DFT results

Compound	Symmetry	System	experiment	Theory	Remark	Result
YbZn2As2	P-3m1	(11-20) surface, 4.1 Å film	-	HISS	-	calculated band gap 2.18 eV
thortveitite-type manganese(II) diarsenate	-	(110)-oriented surface, 5.2 Å film	-	PBEsol	not the ground state	calculated band gap 1.21 eV
MoHfS2Te2	Cm, no. 8	-	-	LDA	-	density of electronic states g(E) within roughly 0.4 eV on either side of the Fermi level 0.446 states/eV per atom
Ga8Pd6Mg	-	thin film exposing the (10-11) face, about 12 Å thick (on the ordered crystal's own axes), with Sn for the outermost Ga	-	HSE06	-	calculated band gap 0.00 eV
ScYTe	P4/nmm, no. 129	(100)-oriented surface, 6.3 Å film	-	r²SCAN	-	E_vac − E_F 3.36 eV
CuSn2	Fm-3m	(111) surface, 18.5 Å film	-	PBEsol	-	E_vac − E_F 4.24 eV
CoAu3Al6	P3m1	(11-20) surface, 6.3 Å film	-	LDA	-	E_vac − E_F 4.83 eV
SnC2N2S2	P-1	Cl substituting for S (site 1 of 2), 1 in 8	undoped SnC2N2S2 (P-1): optical gap = 3.37 eV (powder, diffuse reflectance)	HSE06	doubtful	calculated widest gap in the density of states around E_F 1.875 eV
Al3Pd2Sc3Si	P31m, no. 157	silver replacing palladium, 1 in 12	-	r²SCAN	-	density of electronic states g(E) within roughly 0.4 eV on either side of the Fermi level 0.456 states/eV per atom
PdSe6I2	P-1, no. 2	two-dimensional (2D) nanosheet, 2 layers	-	rVV10	-	cleavage energy 0.49 J m⁻²
TaNbSn2S4Se4	P-1	-	-	HSE12s	doubtful: it includes the strain energy of another functional's geometry	mixing enthalpy with respect to C2/m NbSnS2Se2 and C2/m TaSnS2Se2 -1.842 meV/atom
Cs2As3	Fmmm	-	-	HSE06	-	calculated band gap 1.01 eV